DFT results

CdGeP2 (R3m) was studied in AM05, where its calculated bandgap energy equals 0.00 eV. Measurements on CdGeP2 (I-42d) find a band gap of 1.8 eV.
Within r2SCAN, Al2Nb3ZrC2 (P3m1) (6 GPa) is found to have a calculated bandgap energy of 0.00 eV.
Sn3GeSe4 (Pm) (biaxially strained by -1% in the (001) plane) was studied in rev-vdW-DF2, where its calculated bandgap energy equals 0.34 eV.
ZnCd2MgSe4 (I-4) (biaxially strained by +1.2% in the (001) plane) was studied in PBE, where its calculated bandgap energy equals 1.04 eV.
Within HSE06@PBE, Al8Te2Se3S3 (Cm) is found to have a calculated bandgap energy of 1.82 eV.
Within GW (G₀W₀@PBE), SnGeO4 (Cmmm) (+3% axial strain in the [001] direction) is found to have a calculated bandgap energy of 1.86 eV.
AlScIn2O6 (Cm) (-3% [100] uniaxial strain, lateral dimensions fixed) was studied in PBE, where its calculated bandgap energy equals 2.43 eV.
Zn4MgO5 (R3m) was studied in LDA, where its calculated bandgap energy equals 0.80 eV. As measured, Mg0.2Zn0.8O (wurtzite, P63mc) has a band gap of 3.58 eV (film, 300 K, UV-Vis transmittance and reflectance).
Within r2SCAN, Ga2In3Sb4As (R3m) is found to have a calculated bandgap energy of 0.00 eV.
BaAgAs (P63/mmc) (+1.5% biaxial strain in the (10-10) plane) was studied in vdW-DF-C09, where its calculated bandgap energy equals 0.00 eV.
Hf7NbSi8 (Pmmm) was studied in r2SCAN, where its calculated bandgap energy equals 0.00 eV.
Al8As7Sb (Pm) was studied in HSEsol, where its calculated bandgap energy equals 1.90 eV.
Within PBEsol, PtLa2SiO6 (R-3) is found to have a calculated bandgap energy of 0.00 eV.
SnO (Pmn21) (+0.75% shear, axes [001] and [100]) was studied in optB88-vdW, where its calculated bandgap energy equals 1.39 eV. Measurements on unstrained SnO (P4/nmm) find a band gap of 0.7 eV.
Mo6BC3 (Amm2) was studied in r²SCAN+rVV10+SOC, where its calculated bandgap energy equals 0.00 eV.
Within GW (G₀W₀@LDA), TaRbO3 (Amm2) is found to have a calculated bandgap energy of 4.00 eV.
TiHfO4 (I-4m2) (+2.4% equibiaxial strain in (001), other strain components zero) was studied in GW (G₀W₀@PBE), where its calculated bandgap energy equals 3.76 eV. Experiment gives TiHfO4 (orthorhombic, Pbcn) an optical gap of 3.42 eV (film, annealed, indirect allowed transition, XPS Hf:Ti 0.38:0.62, optical absorption).
Zr2S3Se (P3m1) was studied in LDA (VWN), where its calculated bandgap energy equals 0.40 eV.
cubic perovskite MgCsF3 was studied in HSE06@PBE, where its calculated bandgap energy equals 9.14 eV.
rock-salt CsBr (Fm-3m) was studied in GW (G₀W₀@PBE), where its calculated bandgap energy equals 6.88 eV. Measurements on CsBr (Pm-3m) find a band gap of 7.3 eV.
Within LAK, LaYAl2O6 (R32) is found to have a calculated bandgap energy of 5.30 eV.
Within PBE, MoTiW2Se8 (Pmm2) (+2% equibiaxial strain in (010), other strain components zero) is found to have a calculated bandgap energy of 0.00 eV.
rock-salt KCl (Fm-3m) was studied in GW (G₀W₀@PBE), where its calculated bandgap energy equals 8.18 eV. As measured, it has a band gap of 8.7 eV.
InGaSeTe (P3m1) was studied in PBEsol, where its calculated bandgap energy equals 0.00 eV.